{"formula": "Ag2HgSiTe3Se(010) slab", "sg": "Cm", "xc": "r²SCAN", "remark": "on (010), C next to Ag, H to Ag and Te", "r2SCAN CH4* dissociation barrier [eV]": 2.09, "Ea(CH4(g) dissociative adsorption, r2SCAN) [eV]": 1.97, "r2SCAN transition-state energy for CH4 dissociation [eV]": 1.97}
{"formula": "Fe2CoB2(201) slab", "sg": "P4/mbm", "xc": "RPBE", "DFT (RPBE) adsorption energy for H* [eV]": -0.33, "DFT (RPBE) adsorption energy for S* [eV]": -1.55, "RPBE adsorption energy of H relative to that of S [eV]": 1.21}
{"formula": "NaZn2InTe4", "sg": "I-42m", "xc": "r2SCAN+rVV10", "mass density [g/cm3]": 4.99, "decomposition energy ΔEd (compound minus competing phases) [meV per atom]": 59, "cohesive energy per atom [eV per atom]": 2.72}
{"formula": "Zr3GaC(011) slab", "sg": "Cmcm", "xc": "GGA-PBEsol", "work function φ [eV]": 3.61}
{"formula": "PbSnTe2", "sg": "P4/mmm", "xc": "r²SCAN", "atomic volume [Å³ per atom]": 33.7}
{"formula": "NiAsO3(-121) slab", "sg": "P1", "xc": "r²SCAN", "surface formation energy [J/m^2]": 0.83}
{"formula": "NbSeS", "sg": "R3m", "xc": "rev-vdW-DF2", "sliding barrier ΔE_slide [meV Å⁻²]": 2.08, "energy barrier for interlayer sliding at the more resistant gap if two exist [meV Å⁻²]": 2.08}
{"formula": "Bi4Te3Se3", "sg": "Cm", "xc": "HSE", "calculated smallest valence-to-conduction band separation at the same k-point [eV]": 0.51, "calculated energy gap including spin-orbit interaction [eV]": 0.28}
{"formula": "Ca4As2S", "sg": "I4/mmm", "xc": "HSE", "atomic volume [Å³ per atom]": 28.4}
{"formula": "wurtzite CdTe", "sg": "P6_3mc", "case": "P in an interstitial position", "xc": "the study of a defect (r2SCAN, against HSE06's band edges)", "formation energy of the defect with the Fermi level at mid-gap, under growth conditions that favour it [eV]": 2.46, "formation energy of the interstitial with the Fermi level at midgap, referenced to the pure element [eV]": 2.46}
{"formula": "Pb3Zr2TiO9", "sg": "P3m1", "xc": "HSE", "calculated smallest valence-to-conduction band separation at the same k-point [eV]": 4.01}
{"formula": "Zr6Ga2C", "sg": "P2_1/c", "xc": "r²SCAN", "formation energy from the elements [eV per atom]": -0.51}
{"formula": "Gd3ScO", "sg": "Pm-3m", "xc": "r²SCAN", "atomic volume [Å³ per atom]": 23.8}
{"formula": "Sc3Sb2S", "sg": "P-3m1", "xc": "r²SCAN", "magnetization M [μ_B/atom]": 0.00}
{"formula": "Pb5S2Br6", "sg": "C2/m", "xc": "r2SCAN+rVV10", "mass density [g/cm3]": 6.50, "decomposition energy ΔEd (compound minus competing phases) [meV per atom]": 14, "cohesive energy per atom [eV per atom]": 3.28}
{"formula": "Zn5Al4", "sg": "I4/mmm", "xc": "r²SCAN", "elongation of the crystal's equilibrium form": 1, "flatness of the Wulff construction": 1.01, "mean specific surface energy of the Wulff polyhedron [J/m^2]": 0.743, "E_f of a 5 nm nanoparticle [eV per atom]": 0.133, "particle sphericity from the Wulff construction": 0.91}
{"formula": "HfTaN2", "sg": "Pbcm", "case": "S in an interstitial position", "xc": "r²SCAN", "net spin moment change of the simulation cell after inserting one sulfur atom [μB]": 0.00}
{"formula": "CaLu2O4", "sg": "Pnma", "xc": "HSE", "calculated smallest valence-to-conduction band separation at the same k-point [eV]": 5.35, "calculated energy gap including spin-orbit interaction [eV]": 5.32}
{"formula": "Cd4Te3S(001) slab", "sg": "Pmm2", "xc": "r2SCAN+rVV10", "surface formation energy [J/m^2]": 0.49}
{"formula": "AuHf7O16", "sg": "P1", "xc": "r²SCAN", "remark": "the magnetic order is undecided", "maximum local moment m_max [μB]": 0.37, "magnetic polarization J [T]": 0.04, "FM stabilisation energy against the most favourable competing order [meV per magnetic atom]": -1}
{"formula": "CaSn3S4", "sg": "Cm", "xc": "r2SCAN+rVV10", "shallow-donor binding energy in the hydrogenic effective-mass approximation [meV]": 2.4, "effective Bohr radius of a hydrogenic donor [Å]": 72.4, "effective static dielectric constant seen by a point charge": 41.5}
{"formula": "MnFe5Al6", "sg": "Cmmm", "xc": "r²SCAN", "maximum local moment m_max [μB]": 3.03, "magnetic polarization J [T]": 0.04, "absolute DOS spin polarization at EF [%]": 5, "FM stabilisation energy against the most favourable competing order [meV per magnetic atom]": -95}
{"formula": "Sr8Pd23RuO32", "sg": "I-4m2", "xc": "r²SCAN", "mass density [g/cm3]": 7.82, "decomposition energy ΔEd (compound minus competing phases) [meV per atom]": 20, "cohesive energy per atom [eV per atom]": 4.52, "density of states at the Fermi energy [per eV per atom]": 0.17}
{"formula": "Gd7LuNb8O32", "sg": "C2", "xc": "r²SCAN", "bulk modulus [GPa]": 146}
{"formula": "Fe2Si", "sg": "P-3m1", "xc": "r²SCAN", "formation energy from the elements [eV per atom]": -0.21, "experimental value": "Fe2Si (phase not stated): formation enthalpy -77.9 kJ/mol"}
{"formula": "LaSbS3", "sg": "Pna2_1", "xc": "r²SCAN", "bulk modulus [GPa]": 43}
{"formula": "K3Mn2O8", "sg": "R-3m", "xc": "r2SCAN+U", "remark": "the magnetic order is undecided", "maximum local moment m_max [μB]": 0.49, "magnetic polarization J [T]": 0.06, "absolute DOS spin polarization at EF [%]": 100, "FM stabilisation energy against the most favourable competing order [meV per magnetic atom]": 1}
{"formula": "Fe3Rh4Ge(112) slab", "sg": "P4/mmm", "xc": "r²SCAN", "Ead of H using r²SCAN [eV]": -0.746}
{"formula": "BaYCl5(111) slab", "sg": "C2/c", "xc": "r²SCAN", "remark": "perhaps lowered by a distortion", "surface formation energy [J/m^2]": 0.27}
{"formula": "HgCd2Te3", "sg": "Cc", "xc": "HSE06 with spin-orbit coupling where it matters, at 300 K", "density of states effective mass of holes calculated with the HSE06 hybrid functional [m0]": 0.70}
{"formula": "CuGa3As2Te2", "sg": "P-4m2", "case": "(114) surface", "xc": "r2SCAN+rVV10", "ionization potential (semilocal DFT) [eV]": 4.66, "EA (semi-local DFT) [eV]": 4.11}
{"formula": "L12 Pt3Sn", "sg": "Pm-3m", "xc": "r²SCAN", "formation energy from the elements [eV per atom]": -0.39, "experimental value": "formation enthalpy -200.8 kJ/mol (298 K, direct calorimetry)"}